[PBEsol] ZrWTe8 [P422], (110) surface, 9.1 Å film: theoretical band gap Eg = 0.00 eV
[HSE06@PBE] ordered Cd₀.₅Zn₀.₅Te [P3m1]: theoretical band gap Eg = 1.46 eV
[HSE06@PBE] (10-10)-oriented wurtzite gallium(III) phosphide surface [P6₃mc], t_film = 6.7 Å: theoretical band gap Eg = 2.30 eV [observed: GaP (wurtzite, P63mc): band gap 2.13 eV (nanostructure, 4 K)]
[PBEsol] Hf₂ZrC₃ (hafnium zirconium carbide) [P2/m]: theoretical band gap Eg = 0.00 eV
[PBEsol] thenardite (anhydrous sodium sulfate), (010)-oriented surface, t_film = 12.2 Å: theoretical band gap Eg = 4.44 eV
[HSE06] zinc blende gallium(III) arsenide [F-43m]: theoretical band gap Eg = 1.00 eV [observed: band gap 1.4 eV (zincblende)]
[r²SCAN] titania [P4₂/nmc]: theoretical band gap Eg = 2.94 eV [observed: TiO2 (TiO2(B)): band gap 3.0 eV (n-type)]
[LDA] ordered AlTe₀.₅Se₀.₂₅S₀.₂₅, two-dimensional crystal: theoretical band gap Eg = 1.17 eV
[HSE06@PBE] cesium hexafluorostannate(IV) [P-3m1], (11-20)-oriented surface, t_film = 6.3 Å: theoretical band gap Eg = 7.71 eV
[PBE] Sn2Ge4Se3Te3 [Cm], (010) surface, 6.3 Å film: theoretical band gap Eg = 0.51 eV
[PBEsol] PtPd₂NiGe₄ (platinum palladium nickel germanide) [Pm]: theoretical band gap Eg = 0.00 eV
[PBEsol] cubic strontium difluoride: theoretical band gap Eg = 6.87 eV
[optB88-vdW] Ti₃MoN₂ (titanium molybdenum nitride) [Imm2], (010)-oriented surface, t_film = 4.1 Å: theoretical band gap Eg = 0.00 eV
[PBE] (001)-oriented B1 scandium mononitride surface, t_film = 6.7 Å (remark: doubtful: the gap is so narrow that the bands may be crossed or inverted): theoretical band gap Eg = 0.14 eV [observed: bulk ScN (Fm-3m): band gap 0.9 eV]
[PBE0@PBE] ordered MoS₁.₅Se₀.₅ [C2/m]: theoretical band gap Eg = 1.84 eV [observed: MoS1.5Se0.5 (alloy, P63/mmc): optical gap 1.79 eV (1 layer, photoluminescence)]
[LDA] intermetallic Mg₂Zn, film, in (001) orientation,, thickness ≈ 10 Å, indexed as {0001} in the underlying hexagonal cell: theoretical band gap Eg = 0.00 eV
[WC] ordered PbTe₀.₅S₀.₅ [R-3m]: theoretical band gap Eg = 0.40 eV
[HSE06@PBE] wurtzite aluminium nitride [P6₃mc]: theoretical band gap Eg = 5.54 eV [observed: band gap 6.2 eV (adamantine, 300 K)]
[PBE] (110)-oriented LiPN₂ surface [I-42d], t_film = 4.8 Å: theoretical band gap Eg = 2.83 eV
[HSE06] Sn₂GeSe₆ [R-3], two-dimensional crystal, 1-layer: theoretical band gap Eg = 1.11 eV
[vdW-DF-cx] CaMgS₂ (calcium magnesium sulfide) [R-3m], (11-20)-oriented surface, t_film = 7.7 Å: theoretical band gap Eg = 2.25 eV
[rev-vdW-DF2] WMoS2Se2 [Pm]: theoretical band gap Eg = 0.71 eV [observed: WMoS2Se2 (alloy, P63/mmc): optical gap 1.74 eV (nanostructure, UV-Vis absorbance)]
[PBE] Ga₄Al₄PNSb₆ [I-42m]: theoretical band gap Eg = 0.00 eV
[HSE06] ordered Cd₀.₇₅Hg₀.₂₅Se₀.₅S₀.₅ [Pm]: theoretical band gap Eg = 0.96 eV
[PBEsol] (11-20)-oriented GeSiCSn surface [R3m], t_film = 3.8 Å: theoretical band gap Eg = 0.82 eV
[PBEsol] (100)-oriented osmium(IV) sulfide surface [Pnnm], t_film = 9.0 Å: theoretical band gap Eg = 0.00 eV [observed: bulk OsS2 (Pa-3): optical gap 2.0 eV (298 K)]
[WC] intermetallic TiFe, film, in (110) orientation,, about 12 Å thick, with zinc in place of the outermost iron: theoretical band gap Eg = 0.00 eV
[PBE0@PBE] GeSiO4 [P-421m], (100) surface, 8.6 Å film: theoretical band gap Eg = 5.65 eV
[PBE+U] geikielite (magnesium metatitanate), (0001)-oriented surface, t_film = 4.6 Å: theoretical band gap Eg = 3.64 eV [observed: bulk MgTiO3 (geikielite, R-3): band gap 3.7 eV]
[HSE06] ilmenite-type LN [R-3]: theoretical band gap Eg = 5.47 eV [observed: LiNbO3 (R3c): band gap 3.97 eV (optical absorption edge)]
[r²SCAN] Cd3Se2Te [P63mc], (10-10) surface, 3.8 Å film: theoretical band gap Eg = 1.90 eV
[r²SCAN] Sn₂SiC [R3m]: theoretical band gap Eg = 0.00 eV